Calculated properties

Task: estimate the r2SCAN result for AgLiCdSiSeS3 [P1, No. 1].
Answer: volume 22 Å³ per atom

Task: estimate the PBEsol result for BaMoF6 [R-3, No. 148].
Answer: volume 23 Å³ per atom

Task: estimate the PBEsol result for Ag2AuCu5 [Cmmm, No. 65].
Answer: volume 14 Å³ per atom

Task: estimate the r2SCAN result for RuNi2Cu2 [R-3m, No. 166].
Answer: volume 12 Å³ per atom

Q: What does r²SCAN+D3(BJ)-ATM give for In2Sb2Te5S [Cm, No. 8]?
A: The volume is 31 Å³ per atom.

Q: What does HSE06 give for Sr6Se2Te3S [Cm, No. 8]?
A: The volume is 33 Å³ per atom.

Task: estimate the r²SCAN+SOC result for VRu3 [P63/mmc].
Answer: volume 13 Å³ per atom

Task: estimate the GAM result for chalcopyrite BeSiAs2 [I-42d].
Answer: volume 20 Å³ per atom

Q: What does HSE06 give for Cs8AgAuBr6 [Immm, No. 71]?
A: The volume is 51 Å³ per atom.

Q: What does r2SCAN give for HfZr3Ti4As4 [Amm2, No. 38]?
A: The volume is 18 Å³ per atom.

Task: estimate the MACE-MPA-0 (machine-learned potential) result for Au4Cu [I4/mmm].
Answer: volume 17 Å³ per atom

Q: What does PBEsol give for TiVIn [I4mm, No. 107]?
A: The volume is 17 Å³ per atom.

Q: What does PBEsol give for Zr4Ta2C5 [C2/m, No. 12]?
A: The volume is 13 Å³ per atom.

In experiments on NdCrO4 (I41/amd), the volume is 14.22 Å³/atom (diffraction).
Q: What does MACE-MPA-0 (machine-learned potential) give for NdCrO4 [I41/amd, No. 141]?
A: The volume is 15 Å³ per atom.

Q: What does r2SCAN give for TaCu2Al [P4mm]?
A: The volume is 14 Å³ per atom.

Task: estimate the HSE06 result for SnGe4Si [I-4m2, No. 119].
Answer: volume 24 Å³ per atom